| Crystal | Symmetry | System | Functional | Remark | Maximum zone-center phonon frequency (no LO-TO splitting) [cm⁻¹] | experimental value |
|---|---|---|---|---|---|---|
| trigonal HfSn3S3Se5 | #156 | ε_[11-20] = +1.5%, uniaxial | rVV10 | without LO-TO splitting | 293 | - |
| orthorhombic B4P3N | #44 | (010) biaxial strain, ε = +1% | rVV10 | without LO-TO splitting | 1078 | - |
| hexagonal TiGe | #194 | - | vdW-DF-C09 | without LO-TO splitting | 326 | - |
| cubic ordered SrS0.75Se0.25 | #221 | - | r2SCAN | without LO-TO splitting | 204 | - |
| trigonal ordered ZnSe0.5Te0.5 | #156 | at 2 GPa | PET-MAD-S 1.6+D3(BJ) (machine-learned potential) | without LO-TO splitting | 249 | - |
| trigonal HfMo2SiC4 | #156 | - | SevenNet-l3i5 (machine-learned potential) | doubtful: it relaxed to a cell whose proportions differ from the given one's by over 8%; without LO-TO splitting | 898 | - |
| rhombohedral In2Al2NSb3 | #160 | - | r2SCAN | without LO-TO splitting | 703 | - |
| Ga4AlP3As2 | Imm2 | - | PBEsol | without LO-TO splitting | 430 | - |
| bixbyite indium sesquioxide | - | (111)-plane biaxial strain: +3%, cell clamped out of plane | r2SCAN | without LO-TO splitting | 580 | In2O3 (Ia-3): highest zone-centre phonon 636 cm⁻¹ (at 10 K, by Raman spectroscopy, on a single crystal) |
| orthorhombic Sn3Si2Ge | #44 | (001) biaxial strain, ε = -1.5% | PBEsol | without LO-TO splitting | 388 | - |
| orthorhombic ordered Cs0.6Li0.4I | #44 | - | PBEsol | without LO-TO splitting | 317 | - |
| monoclinic I (elemental iodine) | #13 | (001) biaxial strain, ε = -2% | rVV10 | without LO-TO splitting | 140 | unstrained I (Cmce): highest zone-centre phonon 189.7 cm⁻¹ (Raman spectroscopy) |